{"compound": "ThCr2Si2-type SrCo2Si2", "method": "PET-OMAD-S (machine-learned potential)", "bulk modulus K [GPa]": 88}
{"compound": "cubic tin monotelluride", "system": "under 6 GPa", "method": "DFT (PBE)", "bulk modulus K [GPa]": 67, "experiment": "SnTe (Fm-3m) at ambient pressure: bulk modulus 37.8 GPa (isotropic average of measured elastic constants)"}
{"compound": "B2AlP2Sb", "space_group": "I-4m2", "method": "DFT (PBEsol)", "bulk modulus K [GPa]": 110}
{"compound": "Cu2AlGaSe4", "space_group": "I-4", "method": "DFT (PBEsol)", "bulk modulus K [GPa]": 72}
{"compound": "AgCuTi", "space_group": "P3m1", "method": "EAM (force field)", "bulk modulus K [GPa]": 110}
{"compound": "B2 CuPd", "space_group": "Pm-3m", "method": "r2SCAN meta-GGA", "bulk modulus K [GPa]": 173}
{"compound": "TaNbC", "space_group": "P3m1", "method": "DFT (PBEsol)", "bulk modulus K [GPa]": 253}
{"compound": "cubic cadmium telluride", "method": "DFT (PBEsol)", "bulk modulus K [GPa]": 42, "experiment": "bulk modulus 44.5 GPa (zincblende)"}
{"compound": "YHg", "space_group": "Pm-3m", "method": "DFT (PBEsol)", "bulk modulus K [GPa]": 75}
{"compound": "Zn4Te3O", "space_group": "P-43m", "method": "PET-OMAD-S (machine-learned potential)", "bulk modulus K [GPa]": 62}
{"compound": "cubic gallium(III) phosphide", "system": "under 1.5 GPa", "method": "DFT (PBEsol)", "bulk modulus K [GPa]": 92, "experiment": "GaP (F-43m) at ambient pressure: bulk modulus 89.3 GPa"}
{"compound": "Ni3CuIn2", "space_group": "P-6m2", "method": "DFT (PBEsol)", "bulk modulus K [GPa]": 128}
{"compound": "Ti2NbCN2", "space_group": "I4/mmm", "method": "r2SCAN meta-GGA", "bulk modulus K [GPa]": 298}
{"compound": "mercury(II) hydride", "space_group": "P42/mnm", "method": "DFT (PBEsol)", "bulk modulus K [GPa]": 14}
{"compound": "aurostibite (gold diantimonide)", "system": "under 8 GPa", "method": "DFT (PBEsol)", "bulk modulus K [GPa]": 127}
{"compound": "Ru3Ir", "space_group": "Pm-3m", "method": "DFT (PBEsol)", "bulk modulus K [GPa]": 359}
{"compound": "CdHgSe2", "space_group": "P-4m2", "method": "PET-OMAD-S (machine-learned potential)", "bulk modulus K [GPa]": 51}
{"compound": "TiSi3C4", "space_group": "P-4m2", "system": "(001)-plane biaxial strain: -1%", "method": "DFT (PBEsol)", "bulk modulus K [GPa]": 215}
{"compound": "B3P2N", "space_group": "Imm2", "method": "DFT (PBE)", "bulk modulus K [GPa]": 198}
{"compound": "BeTe", "space_group": "F-43m", "method": "DFT (PBEsol)", "bulk modulus K [GPa]": 60, "experiment": "bulk modulus 66.8 GPa (zinc blende (B3), powder, 300 K)"}
{"compound": "ScCu", "space_group": "Pm-3m", "system": "on the lattice of ScAu", "method": "SCAN", "bulk modulus K [GPa]": 59}
{"compound": "TiMo", "space_group": "Pm-3m", "method": "DFT (PBEsol)", "bulk modulus K [GPa]": 186}
{"compound": "HfNiGe", "space_group": "F-43m", "method": "r2SCAN meta-GGA", "bulk modulus K [GPa]": 159}
{"compound": "HfZrNb2N4", "space_group": "Cmmm", "method": "PET-OMat-S (machine-learned potential)", "bulk modulus K [GPa]": 264}